DFT results

With LAK, we obtain for Cu2 Ge1 Pb1 S4 (space group I-4, tetragonal) (remark: doubtful: it includes the strain energy of another functional's geometry) a formation enthalpy of -0.46 eV/atom.
With PET-MAD-S 1.6 (machine-learned potential), we obtain for Bi1 Mg2 Rb2 Sb1 (space group P4mm, tetragonal) an atomic volume of 34.8 A^3/atom.
Calculations on Cu3 Ni3 Sn2 (space group R-3m, rhombohedral) (at p = 16 GPa) with PBE yield an electronic density of states near the Fermi level (within about 0.2 eV) of 0.387 states/eV per atom.
Calculations on Fe1 Hf1 O6 Sr2 (space group Fm-3m, cubic) ((001) in-plane biaxial strain of +0.8%) with r²SCAN yield a volumetric mass density of 6.860 g/cc, an average nearest-neighbor distance of 2.087 Å, a d_min(Fe–first shell) of 1.875 Å, a maximum first-shell bond length around iron of 1.910 Å and a strain component in the direction normal to (001) of -0.138 %.
Measurements on Mg (P63/mmc) find a highest zone-centre phonon of 7.23 THz (hcp, 290 K, Γ3+ mode, from force-constant fit to measured phonon data). With r²SCAN, we obtain for hcp Mg (space group P63/mmc) (remark: without LO-TO splitting) a highest optical phonon frequency at Γ of 268 cm-1.
With PBE, we obtain for N6 Ta5 W1 (space group R3, rhombohedral) (at p = 6 GPa) (remark: doubtful) an electronic density of states near the Fermi level (within about 0.4 eV) of 0.378 states/eV per atom.
Calculations on Cu1 Ge1 In2 O6 (space group P-6m2, hexagonal) ((0001) in-plane biaxial strain of +1.2%) with r²SCAN yield an atomic volume of 11.8 A^3/atom.
Calculations on C8 Si1 Sn1 (space group P1, triclinic) (80% unlike-species pairs, P1 ordering) with PET-OMat-S (machine-learned potential) yield a formation enthalpy of 0.76 eV/atom.
Measurements on KTaO3 (Pm-3m) find a volume of 12.69 Å³/atom (298 K, diffraction). With PBEsol, we obtain for cubic KTaO3 an atomic volume of 12.7 A^3/atom.
Calculations on Fe1 Mn1 Ni1 Pt1 (space group Pmmm, orthorhombic) with MACE-MPA-0 (machine-learned potential) (remark: not the ground state) yield a bulk modulus of 183 GPa.
With PBE, we obtain for Au2 Cs1 K1 (space group P4/mmm, tetragonal) an elastic constant C33 of 16.83 GPa and an elastic constant C44 of 6.88 GPa.
With SCAN, we obtain for Mo1 Re2 Ti1 (space group Fm-3m, cubic) ((110) in-plane biaxial strain of -3%) an electronic density of states near the Fermi level (within about 0.2 eV) of 0.304 states/eV per atom, a mean Fermi velocity ⟨vF⟩ of 4.536 10⁵ m/s, a strain energy Es of 52.11 meV/atom and an avg. in-plane stress (+ = tension) of -19.31 GPa.